Within BLYP, NbPt₂ in Immm, No. 71 is found to have an electronic DOS in a window of about ±0.2 eV centered on the Fermi energy of 0.640 states/eV per atom and a Fermi velocity averaged over the Fermi surface of 5.576 10⁵ m/s.
Within DFT-r2SCAN, NbTiVSi₆ in Fmm2, No. 42 is found to have an electronic DOS in a window of about ±0.2 eV centered on the Fermi energy of 0.434 states/eV per atom.
γ''-NbNi₃ (+1% uniaxial strain along [110], other dimensions held) was studied in r2SCAN+SOC, where its electronic DOS in a window of about ±0.2 eV centered on the Fermi energy equals 0.403 states/eV per atom, its Fermi velocity averaged over the Fermi surface equals 4.145 10⁵ m/s, its energy difference ΔE with respect to the unstrained lattice equals 1.361 meV atom⁻¹ and its applied uniaxial stress (σ > 0 for tension) equals 3.589 GPa.
Within DFT-r2SCAN, Sc2HfN in Immm (-2.4% biaxial strain in the (001) plane) is found to have an electronic DOS in a window of about ±0.2 eV centered on the Fermi energy of 0.738 states/eV per atom, a Fermi velocity averaged over the Fermi surface of 2.963 10⁵ m/s, an energy difference ΔE with respect to the unstrained lattice of 19.13 meV atom⁻¹ and a direction-averaged in-plane stress σip (positive for tension) of -7.303 GPa.
Within DFT-PBEsol, Y₃Zr in Pm3̄m, No. 221 is found to have an electronic DOS in a window of about ±0.2 eV centered on the Fermi energy of 1.305 states/eV per atom, a Fermi velocity averaged over the Fermi surface of 3.060 10⁵ m/s, a Drude plasma energy ħω_p averaged over directions of 3.455 eV and a directionally averaged resistivity–mean free path product of 14.39 10⁻¹⁶ Ω m².
Within DFT-PBEsol, HfMo₂C₂N in P3m1, No. 156 is found to have an electronic DOS in a window of about ±0.2 eV centered on the Fermi energy of 0.438 states/eV per atom, a Drude plasma energy ħω_p averaged over directions of 3.471 eV, a ħω_p,ab of 4.189 eV, a c-axis Drude plasma frequency of 1.024 eV, a directionally averaged resistivity–mean free path product of 16.47 10⁻¹⁶ Ω m² and a basal-plane ρλ of 11.39 10⁻¹⁶ Ω m².
Lu₃Zn₂Ga in P4/mmm, No. 123 (on the lattice of Y3Zn2Ga) was studied in DFT-r2SCAN, where its electronic DOS in a window of about ±0.2 eV centered on the Fermi energy equals 0.627 states/eV per atom, its Drude plasma energy ħω_p averaged over directions equals 4.402 eV, its ħω_p,ab equals 4.500 eV, its c-axis Drude plasma frequency equals 4.197 eV, its directionally averaged resistivity–mean free path product equals 14.09 10⁻¹⁶ Ω m² and its basal-plane ρλ equals 13.42 10⁻¹⁶ Ω m².
Within DFT-r2SCAN, Hf₂TiVN₂ in Pm, No. 6 is found to have an electronic DOS in a window of about ±0.2 eV centered on the Fermi energy of 0.425 states/eV per atom, a Drude plasma energy ħω_p averaged over directions of 2.913 eV and a directionally averaged resistivity–mean free path product of 19.59 10⁻¹⁶ Ω m².
NbW in Cmmm, No. 65 was studied in MS-B86bl, where its electronic DOS in a window of about ±0.2 eV centered on the Fermi energy equals 0.625 states/eV per atom and its Fermi velocity averaged over the Fermi surface equals 7.506 10⁵ m/s.
A15 Cr₃Pt (at 1.5 GPa) was studied in r2SCAN+SOC, where its electronic DOS in a window of about ±0.2 eV centered on the Fermi energy equals 1.412 states/eV per atom.
Within r2SCAN+rVV10, iron monoaluminide in Imma, No. 74 (+1% biaxial strain in the (001) plane) is found to have an electronic DOS in a window of about ±0.2 eV centered on the Fermi energy of 0.535 states/eV per atom, a Fermi velocity averaged over the Fermi surface of 4.080 10⁵ m/s, a spin polarisation of the electronic states near the Fermi level of -51.21 %, a maximum local spin moment of 2.438 Bohr magnetons, an energy difference ΔE with respect to the unstrained lattice of 2.268 meV atom⁻¹ and a direction-averaged in-plane stress σip (positive for tension) of 2.849 GPa. In experiments on unstrained FeAl (Pm-3m), the ordered moment is 0 μB (for Fe).
Within DFT (LDA), ZnSbP in I2₁2₁2₁, No. 24 is found to have an electronic DOS in a window of about ±0.2 eV centered on the Fermi energy of 0.016 states/eV per atom.